Simulation summary

[vdW-DF-C09] HfPdCu (P4/mmm), (110) surface, 4.7 Å film (remark: doubtful: it includes the strain energy of another functional's geometry): γ_surf = 2.07 J m⁻²
[HISS] V4Al3 (#139): density of electronic states g(E) within roughly 0.2 eV on either side of the Fermi level = 0.286 states/eV per atom
[PBEsol] Ba4Mg3Ag (#123), Au at the Mg position (Au_Mg) (14-fold site), 1/12 substitution: ΔE_sub = -0.97 eV
[HSE06] MgNiO3 (Pnma), (001) surface, 9.7 Å film: ionisation energy = 7.25 eV
[r2SCAN+SOC] TiNbAlN(11-20) (#187), 7.5 Å thin film: work function = 3.38 eV
[r²SCAN] Co2Si3(0001) (#164), 18.5 Å thin film: work function = 4.85 eV
[r²SCAN] rock-salt chromium nitride, Pt at the Cr position (Pt_Cr), 1/16 substitution (remark: not the ground state): unit-cell edge length a = 4.205 Å, mean dopant–neighbour distance over the 6 closest atoms = 2.134 Å, change in average atomic volume = 1.606 %
[r2SCAN+D3(BJ)] Ca2Al2O5 (Ima2), Y substituting for Ca, 1 in 8: total magnetic moment per cell = 1 μB
[r²SCAN] Cs6AlSb3 (#11): unit-cell edge length a = 10.99 Å, cell parameter along the b axis = 6.559 Å, cell length c = 12.83 Å, mass per unit volume = 4.354 g/cm3, average distance from each atom to its closest neighbor = 3.371 Å, conventional unit cell angle β = 101.1 deg; vs experimental value: a = 10.845, b = 6.507, c = 12.707 Å (diffraction structure determination, on the paper's own axes)
[MACE-MPA-0 (machine-learned potential)] SrLa5Au6 (#65): K_0 = 58 GPa
[SevenNet-l3i5 (machine-learned potential)] copper(III) oxide (#43): formation energy from the elements = -0.41 eV per atom
[PBEsol] Y7CoI12 (#148): G_H = 12.34 GPa, aggregate Young's modulus Y (VRH) = 29.73 GPa, elastic constant C11 = 39.40 GPa, elastic constant C12 = 11.24 GPa
[PBEsol] BaSrCa2Sb2O (#44): calculated energy gap = 0.62 eV
[MACE-MPA-0 (machine-learned potential)] V4Rh4Co (#139): volume = 13.4 Å³/atom
[PBEsol] Ba2P (#227): polycrystalline longitudinal sound velocity = 2.600 km s⁻¹, polycrystalline transverse sound velocity = 1.394 km s⁻¹, Debye characteristic temperature from elastic data = 128.5 K
[r2SCAN+D3(BJ)] TaPdTe5 (#63): formation energy from the elements = -0.36 eV per atom